Simulation summary

[r2SCAN] Ti3W in P21/m: absorption of a small sphere in water (400 to 700 nm) = 13 μm²/μm³, absorption of a small sphere in water (700 to 1350 nm) = 5.2 μm²/μm³
[r2SCAN] double perovskite IrYSr2O6 in No. 14: volume = 13.7 Å³ per atom
[r2SCAN] InAu4Ag5 in No. 12: states at the Fermi level = 0.25 per eV per atom
[r²SCAN+rVV10] Ga2AgLiTe4 in No. 82: energy above hull = 0.0 meV/atom, cohesive energy = 3.12 eV/atom, density = 5.34 g/cm³, formation energy with spin-orbit coupling = -0.502 eV/atom
[HSE06] Cu3Ba2O4Cl2 in No. 139: sizes of the largest moments within atomic spheres (Cu) = 0.72 μB [expt.: ordered moment = 0.61 μB (for Cu, the larger of two copper sites' nearly equal moments, at 5 K, by neutron diffraction, on a powder)]
[r²SCAN+rVV10] CuMg2GeSe4 in I-42m: field gradient Vzz (Cu) = 1.93 ×10²¹ V/m², field gradient's asymmetry (Cu) = 0.00, quadrupole coupling size (Cu) = 10.2 MHz, highest NQR line (Cu) = 5.12 MHz, field gradient Vzz (Mg) = -0.12 ×10²¹ V/m², field gradient's asymmetry (Mg) = 0.00
[r2SCAN] dicalcium silicate in No. 15: mean electron mass = 0.53 electron masses
[r2SCAN] AlMgCa3 in No. 221: energy of formation = -0.10 eV per atom
[r2SCAN] Au2Nb4Ta3 in No. 12: absorption of a small sphere in water (400 to 700 nm) = 13 μm²/μm³, absorption of a small sphere in water (700 to 1350 nm) = 3.9 μm²/μm³
[r2SCAN] TlLi2F5 in No. 63: volume = 13.4 Å³ per atom
[r2SCAN] Nb3TaTi in No. 12: elastic constant (C44) = 52.5 GPa, elastic constant (C55) = 49.1 GPa, elastic constant (C66) = 21.0 GPa, elastic constant (C15) = -1.9 GPa, elastic constant (C25) = 2.1 GPa, elastic constant (C35) = 2.6 GPa
[r2SCAN] Ni5Tb2C3 in No. 127: elastic constant (C11) = 341 GPa, elastic constant (C12) = 144 GPa, elastic constant (C13) = 85.0 GPa, elastic constant (C33) = 261 GPa, elastic constant (C44) = 51.8 GPa, elastic constant (C66) = 88.6 GPa